Calculated properties

SbGaO2S in P4mm / MACE-MPA-0 (machine-learned potential) / frequency of the lowest Γ-point optical mode (negative values denote imaginary frequencies) -47.97 cm-1
Al4 Fe1 La1 in Pmma / PET-OMat-S (machine-learned potential) / frequency of the lowest Γ-point optical mode (negative values denote imaginary frequencies) 93.47 cm-1
Ba2 Ga1 Nb1 O6 in P4/mmm, -2.4% [100] uniaxial strain, lateral dimensions fixed / DFT-HSE06 / frequency of the lowest Γ-point optical mode (negative values denote imaginary frequencies) -133.4 cm-1
Al7 Ca1 Sr2 in P-4m2 / MACE-MPA-0 (machine-learned potential) / frequency of the lowest Γ-point optical mode (negative values denote imaginary frequencies) 59.78 cm-1
Pb3CdTe4 in R-3m / DFT-PBEsol / frequency of the lowest Γ-point optical mode (negative values denote imaginary frequencies) 40.09 cm-1
Cd4 Sn1 Te5 in R-3m / SevenNet-l3i5 (machine-learned potential) / frequency of the lowest Γ-point optical mode (negative values denote imaginary frequencies) -27.68 cm-1
Sn4GePb3 in P3m1 / MACE-MPA-0 (machine-learned potential) / frequency of the lowest Γ-point optical mode (negative values denote imaginary frequencies) 18.00 cm-1
Cd1 Pd2 in P63/mmc / PET-OMat-S (machine-learned potential) / frequency of the lowest Γ-point optical mode (negative values denote imaginary frequencies) -46.82 cm-1
rock-salt NaF in Fm-3m, (001) in-plane biaxial strain of -0.8% / DFT-PBEsol / frequency of the lowest Γ-point optical mode (negative values denote imaginary frequencies) 235.1 cm-1 / mean electronic dielectric constant ε∞ 1.886 / direction-averaged n(0) 1.373 / linear birefringence (e-ray index minus o-ray index) 0.002 [experimental value: unstrained NaF (Fm-3m): electronic permittivity = 1.7 (table mostly at 300 K), refractive index = 1.326 (at 589 nm)]
Co2 Hg1 Rh1 Sc4 in R-3m / PET-OMat-S (machine-learned potential) / frequency of the lowest Γ-point optical mode (negative values denote imaginary frequencies) 68.31 cm-1
PbCu2O3 in Cmmm / MACE-MPA-0 (machine-learned potential) / frequency of the lowest Γ-point optical mode (negative values denote imaginary frequencies) -152.4 cm-1
BaCa2GaO4F in I4/mcm / SevenNet-l3i5+D3(BJ) (machine-learned potential) / frequency of the lowest Γ-point optical mode (negative values denote imaginary frequencies) 89.04 cm-1
Nb1 O4 Yb1 in I41/amd / DFT-PBEsol / frequency of the lowest Γ-point optical mode (negative values denote imaginary frequencies) 75.16 cm-1
La8AsP3Sb4 in I4/mmm / DFT-PBEsol / frequency of the lowest Γ-point optical mode (negative values denote imaginary frequencies) 55.41 cm-1
Ba1 O6 Ru2 Sn1 in P4/mmm / SevenNet-0 (machine-learned potential) / frequency of the lowest Γ-point optical mode (negative values denote imaginary frequencies) -159.7 cm-1
Nb3Mo2Cu in P4/mmm / DFT-PBEsol / frequency of the lowest Γ-point optical mode (negative values denote imaginary frequencies) 86.04 cm-1
Co2 Pd1 Pt4 in I4mm / MACE-MPA-0 (machine-learned potential) / frequency of the lowest Γ-point optical mode (negative values denote imaginary frequencies) 54.03 cm-1
Cu2 Zn1 Zr5 in I4/mmm / PET-OMat-S (machine-learned potential) / frequency of the lowest Γ-point optical mode (negative values denote imaginary frequencies) 82.56 cm-1
C2 Gd1 in C2/m / PET-OMat-S (machine-learned potential) / frequency of the lowest Γ-point optical mode (negative values denote imaginary frequencies) 94.16 cm-1
HfIr2NiGe2 in P-4m2 / MACE-MPA-0 (machine-learned potential) / frequency of the lowest Γ-point optical mode (negative values denote imaginary frequencies) 57.36 cm-1
L12 TiPd3 / DFT (LDA) / frequency of the lowest Γ-point optical mode (negative values denote imaginary frequencies) 147.0 cm-1
Hg1 In1 P1 Te1 in R3m / PET-OMat-S (machine-learned potential) / frequency of the lowest Γ-point optical mode (negative values denote imaginary frequencies) 30.89 cm-1
Pd2 Pt1 Sn4 in C2/m / MACE-MPA-0 (machine-learned potential) / frequency of the lowest Γ-point optical mode (negative values denote imaginary frequencies) 51.40 cm-1
Al4 Co4 Ta1 Ti3 in Pmm2 / PET-OMat-S (machine-learned potential) / frequency of the lowest Γ-point optical mode (negative values denote imaginary frequencies) 78.98 cm-1